Calculations on fcc Co with revPBE yield a volume of 11.1 Å³/atom. Experiment gives Co (Fm-3m) a volume of 11.13 Å³/atom (291 K, diffraction).
Calculations on CoZnO2 (#166) (R-3m symmetry prior to optimization) with DFT (LDA) yield a volume of 9.0 Å³/atom.
With DFT-PBEsol, we obtain for Pb4As (I4/mmm) a volume of 28.0 Å³/atom.
Calculations on Hf3TiAl2C2 (#156) with DFT-r2SCAN yield a volume of 15.9 Å³/atom.
With PBE+U, we obtain for Gd4Ir3Ge8 (Pmm2) a volume of 20.5 Å³/atom.
With DFT-PBEsol, we obtain for NiAuIn2 (#10) (ε_biax = -1.5% in the (100) plane) a volume of 19.1 Å³/atom.
With DFT (LDA), we obtain for cotunnite HfO2 (Pnma) (+1% biaxial strain in the (010) plane) a volume of 9.6 Å³/atom. In the lab, unstrained HfO2 (P21/c) shows a volume of 11.53 Å³/atom (diffraction).
Calculations on GaAl2As3 (#156) (-0.8% [1-100] uniaxial strain) with DFT (LDA) yield a volume of 22.3 Å³/atom.
With MACE-MPA-0 (machine-learned potential), we obtain for Ti8BiO7 (#65) (ε_biax = +2.4% in the (001) plane) a volume of 13.1 Å³/atom.
With PET-OMat-S (machine-learned potential), we obtain for MnGa2Al (#225) (remark: not the ground state) a volume of 16.6 Å³/atom.
With DFT-PBEsol, we obtain for SnPbGe2P2As2 (Cm) a volume of 21.3 Å³/atom.
With PBE+D3(BJ), we obtain for W2TaReS8 (P-6m2) (-2% uniaxial strain along [11-20]) a volume of 17.5 Å³/atom.
With MACE-MPA-0 (machine-learned potential), we obtain for ZrTaGe2 (P4/mmm) a volume of 18.9 Å³/atom.
Calculations on simple cubic Bi (#221) (at 0.5 gigapascals) with PET-MAD-S 1.6 (machine-learned potential) yield a volume of 34.1 Å³/atom. Measurements on Bi (R-3m) at ambient pressure find a volume of 34.99 Å³/atom (4 K, diffraction).
With DFT-PBE, we obtain for SiO2 (#154) (at 9 gigapascals) a volume of 11.2 Å³/atom. When SiO2 (P3221) at ambient pressure is measured, the volume is 12.56 Å³/atom (diffraction).
Calculations on CdMg2ZnS3Se (Cm) (-1.2% biaxial strain in the (001) plane) with DFT (LDA) yield a volume of 22.5 Å³/atom.
With DFT-PBEsol, we obtain for RbLaS2 (#166) a volume of 29.7 Å³/atom. Experiment gives RbLaS2 (R-3m) a volume of 30.54 Å³/atom (293 K, diffraction).
With SevenNet-0 (machine-learned potential), we obtain for PbRu3O8 (#65) (ε_biax = -1% in the (001) plane) a volume of 11.7 Å³/atom.
Calculations on ordered MoS1.5Se0.5 (#164) (P-3m1 chemical order, 5% hetero-pairs) with DFT (LDA) yield a volume of 17.5 Å³/atom.
Calculations on CoTiO3 (#148) with MACE-MPA-0 (machine-learned potential) yield a volume of 10.7 Å³/atom. Experimentally, it has a volume of 10.31 Å³/atom (diffraction).
With PET-OMAD-S (machine-learned potential), we obtain for CuCo2AlO4 (#12) (at 3 gigapascals) a volume of 9.6 Å³/atom.
Calculations on InAuO (#67) with PET-MAD-S 1.6 (machine-learned potential) yield a volume of 20.2 Å³/atom.
Calculations on SrCaRu2O6 (#38) (-3% [010] uniaxial strain) with MACE-MPA-0 (machine-learned potential) yield a volume of 11.9 Å³/atom.
Calculations on Co8Ni5B4 (Cmmm) with DFT-PBE yield a volume of 9.5 Å³/atom.
Calculations on ReMn5Pt2 (#123) (ε_biax = -1.5% in the (001) plane) with DFT-PBE yield a volume of 12.9 Å³/atom.
With PET-OMat-S (machine-learned potential), we obtain for Hf3TiO8 (Amm2) a volume of 11.0 Å³/atom.
With GFN1-xTB (tight binding), we obtain for ordered Sn0.25Ge0.75 (#156) (+1.2% [0001] uniaxial strain) a volume of 26.4 Å³/atom.
With DFT-PBEsol, we obtain for Ti5Ge3 (#193) (-1% [1-100] uniaxial strain) a volume of 15.6 Å³/atom. Measurements on unstrained Ti5Ge3 (P63/mcm) find a volume of 16.06 Å³/atom (diffraction).
Calculations on SiPI (#156) with rev-vdW-DF2 yield a volume of 24.0 Å³/atom.
Calculations on Ga3NSe3 (#189) (at 1.5 gigapascals) with PET-OMat-S+D3(BJ) (machine-learned potential) yield a volume of 24.8 Å³/atom.
With MACE-MPA-0 (machine-learned potential), we obtain for NbWCo6 (#187) (ε_biax = -2.4% in the (0001) plane) a volume of 11.5 Å³/atom.
With DFT-r2SCAN, we obtain for Na2La2Si3O10 (#139) a volume of 10.7 Å³/atom.